Calculated properties

formula  symmetry  system  theory  remark  result  experiment
6H-SiC  P63mc  -0.5% uniaxial strain along [11-20]  PET-MAD-S 1.6 (machine-learned potential)  -  energy difference ΔE with respect to the unstrained lattice 0.343 meV per atom; applied uniaxial stress (σ > 0 for tension) -2.144 GPa  -
MgFeGa4O8  F-43m  at 9 GPa  DFT (PBEsol)  -  a 8.246 Å; mass density 5.769 g cm⁻³; average nearest-neighbor distance 1.949 Å; average distance from the Mg site to its 4 nearest neighbors 1.936 Å  -
GeF2  Fm-3m  -  PET-MAD-S 1.6 (machine-learned potential)  doubtful: it includes the strain energy of another functional's geometry  formation energy per atom -1.93 eV/atom  GeF2 (P212121): formation enthalpy -157.35 kcal/mol (298 K)
LaFeLu2O6  Amm2  -  CHGNet 0.3.0 (machine-learned potential)  without LO-TO splitting  maximum zone-center phonon frequency (no LO-TO splitting) 563 cm⁻¹  -
ordered GaP0.2Sb0.8  P4/mmm  at 3 GPa  r2SCAN meta-GGA  doubtful  c lattice constant 16.41 Å  -
SnGeSi2O8  P1  -3% biaxial strain in the (001) plane  r2SCAN meta-GGA  -  computed energy gap 3.87 eV  -
B8N6PAs  Pmm2  at 4.5 GPa  PBE+D3(BJ)  -  longest N–X distance (X = first-shell neighbor) 1.592 Å; volumetric change -9.452 %  -
1T-titanium disulfide  -  -  DFT-LDA  -  cell volume per atom 17.2 Å³/atom  volume 18.96 Å³/atom (diffraction)
NbMn3P4O16  Pm  -  PBE+U  -  total magnetic moment per atom 0.58 μB per atom  -
K2HfMoS6  P4/mmm  at 6 GPa  LAK  doubtful  density of electronic states g(E) within roughly 0.2 eV on either side of the Fermi level 0.372 states/eV per atom  -
Li3MnNi2O6  C2/m  -  PBE+U  -  formation energy per atom -1.79 eV/atom  -
ordered Hf0.5Zr0.5N  P-6m2  +1% uniaxial strain along [1-100]  LAK  -  cell volume per atom 12.2 Å³/atom  -
ordered W0.5Mo0.5Ge0.5Si1.5  P4mm  +1.2% biaxial strain in the (001) plane  DFT-LDA  doubtful  density of electronic states g(E) within roughly 0.4 eV on either side of the Fermi level 0.133 states/eV per atom  -
NbWS2Se2  -  sheet, +0.5% uniaxial strain along a shortest lattice vector  DFT (PBEsol)  -  in-plane lateral strain -0.113 %  -
WFe2  P63/mmc  -  DFT (PBEsol)  doubtful  total magnetic moment per atom 0.38 μB per atom  -
ZrHfSiGe  Pmm2  -  r²SCAN+rVV10  -  density of electronic states g(E) within roughly 0.2 eV on either side of the Fermi level 0.370 states/eV per atom  -